DFT results

compound	symmetry	case	functional	remark	result	measured
Ga2O6Sr3	I4/mmm	-	TM	-	volume 13.7 Å³/atom	-
YIn2AlP4	I4/mmm	-	PET-MAD-S 1.6 (machine-learned potential)	-	elastic constant C44 31.01 GPa; Poisson's ratio (Hill average) 0.293; longitudinal speed of sound in a polycrystal 5.498 km/s; transverse speed of sound in a polycrystal 2.976 km/s; elastic Debye temperature 360.9 K	-
C6H2B2Cl2O4	P-1	-	r2SCAN+D3(BJ)-ATM	doubtful	hole mass (harmonic mean over directions) 2.101 m_e	-
Mo3Nb2Ta	I4/mmm	ordered I4/mmm structure with 67% unlike-atom pairs	PET-OMat-S (machine-learned potential)	-	energy of formation -0.12 eV/atom	-
AsIn3Sb2	Cm	-	GGA-PBEsol	-	lattice constant a 6.537 Å; lattice constant b 5.694 Å; lattice constant c 8.401 Å; density 7.269 g/cm³; mean distance to the nearest neighbour 2.887 Å; β of the conventional cell 104.4 °	-
F3Ga2	C2/m	-	r2SCAN-L	doubtful: it includes the strain energy of another functional's geometry	energy of formation -2.06 eV/atom	-
Ag2AlTi3	P4/mmm	-	PET-OMat-S (machine-learned potential)	-	lowest optical phonon at the zone centre (negative if imaginary) 74.76 cm⁻¹	-
BaO12Sn4SrTi2	I4mm	biaxial ε_∥ = -2%, (001) plane	evGW0@r2SCAN	-	calculated band gap 2.81 eV	-
Cs2K4I5Br	Amm2	+1.8% shear strain between [001] and [010]	HSE06	doubtful: the cell may not be fully relaxed	longest distance from K to its first shell of neighbours 3.838 Å	-
Ag2FeCuSb2O8	P-4	-	r²SCAN	without LO-TO splitting	top optical phonon 698 cm-1	-
AlCoNbRu	F-43m	-	GW (G0W0 from PBE)	-	calculated band gap 0.00 eV	-
CoFe3Ni8	Cmmm	biaxial ε_∥ = +1%, (001) plane	HSE06	-	volume 11.3 Å³/atom	-
epsilon-In2S3	-	uniaxial strain ∥ [11-20]: +0.5%	PET-OMAD-S (machine-learned potential)	-	volume 22.0 Å³/atom	unstrained In2S3 (R-3c): volume 21.83 Å³/atom (diffraction)
AuIr5	Cmmm	biaxial ε_∥ = +1%, (100) plane	GGA-PBEsol	-	volume 14.7 Å³/atom	-
AgAsIn2S2	I-4m2	-	GGA-PBEsol	-	energy of formation -0.33 eV/atom	-
La2NiPdPt8	P6/mmm	biaxial ε_∥ = -2%, (10-10) plane	r²SCAN	-	volume 17.8 Å³/atom	-
In2Ta3Zr3	I4mm	-	GGA-PBEsol	-	energy of formation -0.12 eV/atom	-
BaLaTi2C5	P4/mmm	-	GGA-PBEsol	-	calculated band gap 0.00 eV	-
H2Pb2O3	P-3m1	-	r2SCAN+rVV10	-	calculated smallest direct gap 1.342 eV	-
CuNCO	Cm	+1.2% uniaxial strain along [010]	r2SCAN+rVV10	doubtful	hole mass (harmonic mean over directions) 3.677 m_e	-
Pb2SeTe3Zn2	P-4m2	under 6 GPa	LDA	-	volume 27.9 Å³/atom	-
TiIrCuIn	F-43m	-	HSE06	doubtful: it includes the strain energy of another functional's geometry	energy of formation -0.46 eV/atom	-
CS2	P4_2/mnm	-	HSE06+D3(BJ)	-	energy of formation 0.26 eV/atom	-
K2YBiS4	P2/m	-	HSE06	-	energy of formation -1.45 eV/atom	-